Calculations on wurtzite zinc(II) selenide [P6₃mc, #186] (biaxial ε_∥ = +2%, (0001) plane) with DFT-PBE yield a lowest optical-branch frequency at the BZ center (negative for an imaginary mode) of 49.33 cm-1. Calculations on GdTiGe [I4/mmm] with DFT-r2SCAN yield a total magnetic moment per atom of 3.0 μB per atom. Measurements on it find a saturation moment per atom of 2.333 μB (polycrystal, 10 K, saturation magnetisation).